Calculations on Mg2GeSiO6 in R3 with GGA-PBEsol yield a unit-cell edge length a of 4.860 Å, a c-axis length of 13.64 Å, a crystallographic density Dx of 4.381 g/cm^3, an average distance from each atom to its closest neighbor of 1.853 Å, a d_min(Si–first shell) of 1.777 Å and a first-shell Si bond distance (max.) of 1.846 Å.
Calculations on SiGeO4 in P21/c (+2.25% biaxial strain in the (001) plane) with r²SCAN yield a unit-cell edge length a of 5.219 Å, a unit-cell edge length b of 4.405 Å, a c-axis length of 5.089 Å, a crystallographic density Dx of 5.162 g/cm^3, an average distance from each atom to its closest neighbor of 1.785 Å and a d_min(O–first shell) of 1.772 Å.
With GGA-PBEsol, we obtain for Sr2VSnS6 in P-3m1 (at 3 GPa) a unit-cell edge length a of 6.461 Å, a c-axis length of 5.723 Å, a crystallographic density Dx of 4.312 g/cm^3, an average distance from each atom to its closest neighbor of 2.573 Å, a d_min(Sr–first shell) of 3.234 Å and a first-shell Sr bond distance (max.) of 3.315 Å.
With GGA-PBE, we obtain for Na2Bi2S3Se in Imm2 a unit-cell edge length a of 5.726 Å, a unit-cell edge length b of 5.795 Å, a c-axis length of 11.95 Å, a crystallographic density Dx of 5.352 g/cm^3 and an average distance from each atom to its closest neighbor of 2.839 Å.
With GGA-PBEsol, we obtain for Li4AsH in I41/a a unit-cell edge length a of 5.335 Å, a c-axis length of 12.49 Å, a crystallographic density Dx of 1.938 g/cm^3, an average distance from each atom to its closest neighbor of 1.974 Å, a d_min(H–first shell) of 1.864 Å and a first-shell H bond distance (max.) of 1.864 Å.
With GGA-PBE, we obtain for SnPb2CGe2 in P3m1 a unit-cell edge length a of 3.662 Å, a c-axis length of 13.27 Å, a crystallographic density Dx of 7.437 g/cm^3 and an average distance from each atom to its closest neighbor of 2.562 Å.
With r2SCAN+D3(BJ), we obtain for As2AlB3N6 in P3m1 a unit-cell edge length a of 2.646 Å, a c-axis length of 21.14 Å, a crystallographic density Dx of 3.798 g/cm^3, an average distance from each atom to its closest neighbor of 1.755 Å, a d_min(B–first shell) of 1.528 Å and a first-shell B bond distance (max.) of 1.528 Å.
In the lab, unstrained NaLuS2 (α-NaFeO2 type, R-3m) shows a = 3.885, c = 19.87 Å (X-ray diffraction). Calculations on sodium lutetium sulfide (NaLuS2) in R-3m (+1.5% uniaxial strain along [1-100]) with r²SCAN yield a unit-cell edge length a of 3.929 Å, a c-axis length of 19.70 Å, a crystallographic density Dx of 5.000 g/cm^3, an average distance from each atom to its closest neighbor of 2.742 Å, a d_min(Na–first shell) of 2.885 Å and a first-shell Na bond distance (max.) of 2.906 Å.
With GGA-PBEsol, we obtain for Fe2CoNi2 in R-3m (-1.5% biaxial strain in the (0001) plane) a unit-cell edge length a of 2.425 Å, a c-axis length of 30.84 Å, a crystallographic density Dx of 9.135 g/cm^3, an average distance from each atom to its closest neighbor of 2.425 Å, a d_min(Fe–first shell) of 2.425 Å and a first-shell Fe bond distance (max.) of 2.562 Å.
In the lab, TaC (fcc, Fm-3m) at ambient pressure shows a density of 14.5 g/cm³. Calculations on tantalum(IV) carbide (TaC) in P6_3/mmc (at 10 GPa) with GGA-PBE yield a unit-cell edge length a of 3.094 Å, a c-axis length of 5.517 Å, a crystallographic density Dx of 14.01 g/cm^3, an average distance from each atom to its closest neighbor of 2.257 Å and an avg. NN distance at the Ta site (6 neighbors) of 2.257 Å.
With GGA-PBEsol, we obtain for K2O6BrCl in R3m (+3.6% uniaxial strain along [1-100]) a unit-cell edge length a of 5.987 Å, a c-axis length of 16.74 Å, a crystallographic density Dx of 2.835 g/cm^3, an average distance from each atom to its closest neighbor of 1.839 Å, a d_min(Cl–first shell) of 1.506 Å and a first-shell Cl bond distance (max.) of 1.508 Å.
With GGA-PBEsol, we obtain for YLaSiGeO7 in P1 (+2.4% biaxial strain in the (010) plane) a unit-cell edge length a of 4.937 Å, a unit-cell edge length b of 5.684 Å, a c-axis length of 5.992 Å, a crystallographic density Dx of 4.593 g/cm^3, an average distance from each atom to its closest neighbor of 1.805 Å and a d_min(La–first shell) of 2.367 Å.
Experimentally, unstrained InSe (P-6m2) has a = 4.005, c = 16.64 Å (X-ray diffraction). Experimentally, unstrained InSe (phase not stated) has a density of 5.55 g/cm³. With PBE+D3(BJ), we obtain for epsilon-indium(II) selenide in P-6m2 (-1% biaxial strain in the (0001) plane) a unit-cell edge length a of 3.984 Å, a c-axis length of 16.68 Å, a crystallographic density Dx of 5.614 g/cm^3, an average distance from each atom to its closest neighbor of 2.646 Å, a d_min(In–first shell) of 2.646 Å and a first-shell In bond distance (max.) of 2.780 Å.
With GGA-PBEsol, we obtain for CaTi2S4 in P2/m a unit-cell edge length a of 5.874 Å, a unit-cell edge length b of 3.496 Å, a c-axis length of 6.843 Å, a crystallographic density Dx of 3.263 g/cm^3, an average distance from each atom to its closest neighbor of 2.472 Å and a conventional unit cell angle β of 107.0 degrees.
With GGA-PBEsol, we obtain for W2GeSi3 in Cmmm (at 7.5 GPa) a unit-cell edge length a of 4.517 Å, a unit-cell edge length b of 7.833 Å, a c-axis length of 9.036 Å, a crystallographic density Dx of 10.90 g/cm^3, an average distance from each atom to its closest neighbor of 2.582 Å and a d_min(Si–first shell) of 2.573 Å.
Calculations on Mn2GeMoO7 in Cm with GGA-PBEsol yield a unit-cell edge length a of 6.526 Å, a unit-cell edge length b of 8.716 Å, a c-axis length of 5.071 Å, a crystallographic density Dx of 4.605 g/cm^3, an average distance from each atom to its closest neighbor of 1.823 Å and a conventional unit cell angle β of 102.5 degrees.
Calculations on MgSnTa2O8 in Amm2 (-1% biaxial strain in the (010) plane) with GGA-PBE yield a unit-cell edge length a of 6.297 Å, a unit-cell edge length b of 5.723 Å, a c-axis length of 9.289 Å, a crystallographic density Dx of 6.279 g/cm^3, an average distance from each atom to its closest neighbor of 1.929 Å and a d_min(Ta–first shell) of 1.838 Å.
Calculations on Ba2ZrTiO6 in P4/mmm with GGA-PBEsol yield a unit-cell edge length a of 4.100 Å, a c-axis length of 8.130 Å, a crystallographic density Dx of 6.195 g/cm^3, an average distance from each atom to its closest neighbor of 2.172 Å, a d_min(O–first shell) of 1.937 Å and a first-shell O bond distance (max.) of 2.128 Å.
With GGA-PBEsol, we obtain for BaSrZr2O6 in Fm-3m a unit-cell edge length a of 8.306 Å, a crystallographic density Dx of 5.836 g/cm^3, an average distance from each atom to its closest neighbor of 2.248 Å, a d_min(O–first shell) of 2.076 Å and a first-shell O bond distance (max.) of 2.076 Å.
Calculations on BeV2In2 in Cmce with GGA-PBE yield a unit-cell edge length a of 5.433 Å, a unit-cell edge length b of 18.20 Å and a c-axis length of 6.806 Å.
Calculations on BaAl2PbO6 in R32 (at 4.5 GPa) with GGA-PBE yield a unit-cell edge length a of 5.415 Å, a c-axis length of 13.42 Å, a crystallographic density Dx of 7.230 g/cm^3, an average distance from each atom to its closest neighbor of 2.027 Å and an avg. NN distance at the Pb site (3 neighbors) of 2.226 Å.
Calculations on Ba3C in P63/mcm with GGA-PBE yield a unit-cell edge length a of 7.782 Å, a c-axis length of 7.370 Å, a crystallographic density Dx of 3.643 g/cm^3, an average distance from each atom to its closest neighbor of 2.816 Å, a d_min(Ba–first shell) of 2.816 Å and a first-shell Ba bond distance (max.) of 2.816 Å.
With PBE+U, we obtain for LiCoMnO3 in P-1 a unit-cell edge length a of 5.235 Å, a unit-cell edge length b of 5.325 Å and a c-axis length of 5.337 Å.
With r2SCAN+rVV10, we obtain for Mo3VSe4Te4 in Cm (-0.5% uniaxial strain along [100]) a unit-cell edge length a of 27.49 Å, a unit-cell edge length b of 3.435 Å, a c-axis length of 5.961 Å, a crystallographic density Dx of 7.013 g/cm^3, an average distance from each atom to its closest neighbor of 2.581 Å and a d_min(Se–first shell) of 2.494 Å.
In the lab, CaZnF4 (I41/a) shows a = 5.323, c = 11.012 Å (scheelite type). Calculations on CaZnF4 in I41/a with GGA-PBE yield a unit-cell edge length a of 5.351 Å, a c-axis length of 11.22 Å, a crystallographic density Dx of 3.750 g/cm^3 and an average distance from each atom to its closest neighbor of 2.025 Å.
Calculations on Ge2SnSiO8 in Immm (-0.8% biaxial strain in the (010) plane) with GGA-PBEsol yield a unit-cell edge length a of 5.803 Å, a unit-cell edge length b of 6.277 Å, a c-axis length of 6.336 Å, a crystallographic density Dx of 6.045 g/cm^3, an average distance from each atom to its closest neighbor of 1.842 Å and a d_min(Sn–first shell) of 1.985 Å.
Experimentally, unstrained Zr3GeO8 (I-42m) has a = 5.005, c = 10.55 Å (neutron diffraction). Calculations on Zr3GeO8 in I-42m (+1% uniaxial strain along [110]) with GGA-PBE yield a unit-cell edge length a of 5.057 Å, a c-axis length of 10.55 Å, a crystallographic density Dx of 5.838 g/cm^3, an average distance from each atom to its closest neighbor of 1.961 Å, a d_min(O–first shell) of 1.795 Å and a first-shell O bond distance (max.) of 2.199 Å.
Calculations on P3Sb in Pm with GGA-PBEsol (remark: doubtful) yield a unit-cell edge length a of 4.074 Å and a conventional unit cell angle β of 98.65 degrees.
With GGA-PBE, we obtain for Fe4CoPtNi4 in Pm (+1.5% biaxial strain in the (001) plane) a unit-cell edge length a of 4.467 Å, a unit-cell edge length b of 2.617 Å, a c-axis length of 10.43 Å, a crystallographic density Dx of 9.789 g/cm^3, an average distance from each atom to its closest neighbor of 2.521 Å and a d_min(Ni–first shell) of 2.500 Å.
Calculations on CuMnAs in Pmm2 (-0.5% biaxial strain in the (001) plane) with GGA-PBEsol yield a unit-cell edge length a of 3.607 Å, a unit-cell edge length b of 3.723 Å, a c-axis length of 6.058 Å, a crystallographic density Dx of 7.894 g/cm^3, an average distance from each atom to its closest neighbor of 2.442 Å and a d_min(As–first shell) of 2.419 Å.
Calculations on Pr2NiGa7 in P4mm with GGA-PBE yield a unit-cell edge length a of 4.327 Å and a c-axis length of 10.46 Å.
When In2O3 (bcc, Ia-3) is measured, the density is 7.18 g/cm³. Calculations on In2O3 in C2/m with r²SCAN yield a unit-cell edge length a of 12.14 Å, a unit-cell edge length b of 3.313 Å, a c-axis length of 6.876 Å, a crystallographic density Dx of 6.949 g/cm^3, an average distance from each atom to its closest neighbor of 2.090 Å and a conventional unit cell angle β of 106.3 degrees.